Simulation summary

compound & symmetry & system & method & remark & result & lab value \\
\hline
monoclinic PbSr3F8 & No. 12 & - & PW91 & doubtful: it includes the strain energy of another functional's geometry & formation energy -3.56 eV per atom & - \\
Al2TaNbS8 & C2 & +3% biaxial strain in the (001) plane & RPBE & doubtful & hole mass (harmonic mean over directions) 1.223 m_e & - \\
orthorhombic Zr2CN & No. 47 & - & SevenNet-0 (machine-learned potential) & - & energy relative to the C2/m order 6.791 meV/atom & - \\
tetragonal ZrSiTe (zirconium silicon telluride) & No. 129 & - & MACE-MPA-0 (machine-learned potential) & - & formation energy -0.84 eV per atom & - \\
rhombohedral YAlO3 (yttrium orthoaluminate) & No. 167 & - & HSE06@PBE & - & theoretical band gap 6.98 eV & - \\
MgLi6Zn & P4/mmm & - & PET-OMAD-S (machine-learned potential) & - & volume 17.8 Å³ per atom & - \\
orthorhombic TiTaNbCo9 & No. 38 & -2% [100] uniaxial strain & DFT-PBE & doubtful: the cells may be in different spin or electronic states, so their differences needn't come from the stated change & density 10.07 g/cm³; mean transverse strain 0.344 % & - \\
trigonal SiC (silicon carbide) & No. 156 & - & DFT-PBE & doubtful: it includes the strain energy of another functional's geometry & formation energy 0.50 eV per atom & SiC (cubic, beta, F-43m): formation enthalpy -65.3 kJ/mol (298.15 K) \\
Ag2BiSn & P-6m2 & - & DFT-PBE & - & volume 24.2 Å³ per atom & - \\
tetragonal Cd2MgSe3 & No. 119 & - & DFT-PBEsol & - & lowest optical phonon at the zone centre (negative if imaginary) 41.38 cm⁻¹ & - \\
monoclinic EuSrO2 & No. 10 & - & PET-OMat-S (machine-learned potential) & - & volume 17.0 Å³ per atom & - \\
Au & Fm-3m & - & DFT-PBE & - & bulk modulus 139 GPa & bulk modulus 173.2 GPa (fcc, 293 K) \\
cubic CoSi (cobalt monosilicide) & No. 216 & - & DFT-PBE & - & volume 16.5 Å³ per atom & - \\
In6GaSbAs6 & R3m & - & DFT-r2SCAN & - & density 5.524 g/cm³; mean distance to the nearest neighbour 2.619 Å; lattice constant a 4.323 Å; lattice constant c 74.10 Å; mean distance from the Sb site to its 4 nearest neighbours 2.697 Å & - \\
Sr2NiTeO6 & I4/m & - & PBE0 & not the ground state & net magnetic moment 0.20 μB per atom & - \\
tetragonal TiMoCoAl5 & No. 123 & - & SevenNet-l3i5 (machine-learned potential) & - & volume 14.8 Å³ per atom & - \\
wurtzite GaSb & P63mc & -1.5% uniaxial strain along [11-20] & DFT-PBEsol & without LO-TO splitting & highest zone-center phonon frequency 224 cm⁻¹ & unstrained GaSb (zinc blende, F-43m): highest zone-centre phonon 225.6 cm⁻¹ (Raman scattering) \\
monoclinic Al5InSb4As2 & No. 8 & - & DFT-PBEsol & - & density 4.407 g/cm³; mean distance to the nearest neighbour 2.565 Å; lattice constant a 15.93 Å; lattice constant b 4.278 Å; lattice constant c 10.20 Å; β of the conventional cell 106.0 ° & - \\
karrooite (magnesium dititanate) & - & - & LDA+U & - & hole mass (harmonic mean over directions) 1.047 m_e & - \\
trigonal Ga2PAs & No. 156 & - & DFT-PBEsol & - & elastic constant C33 171.0 GPa; elastic constant C44 38.13 GPa; Poisson's ratio (Hill average) 0.245; Vickers hardness (empirical estimate) 7.137 GPa; longitudinal speed of sound in a polycrystal 5.411 km/s; transverse speed of sound in a polycrystal 3.146 km/s & - \\
hexagonal TaWTiN3 & No. 189 & - & DFT-PBE & - & density of states within about 0.4 eV of the Fermi level 0.149 states/eV per atom & - \\
trigonal Mg2PBr & No. 156 & (0001)-plane biaxial strain: -2.4% & DFT-PBE & - & volume 22.5 Å³ per atom & - \\
rhombohedral Bi2AlFeO6 & No. 146 & +3% [0001] uniaxial strain & DFT-PBEsol & not the ground state & lattice constant a 5.452 Å; lattice constant c 13.96 Å; density 8.272 g/cm³; mean distance to the nearest neighbour 1.991 Å; shortest distance from Bi to its first shell of neighbours 2.282 Å; longest distance from Bi to its first shell of neighbours 2.487 Å & - \\
alpha-calcium fluoride & - & (111)-plane biaxial strain: +1% & DFT-PBE & - & hole mass (harmonic mean over directions) 1.869 m_e; energy relative to the unstrained cell 1.022 meV/atom; mean in-plane stress, positive in tension 1.151 GPa & - \\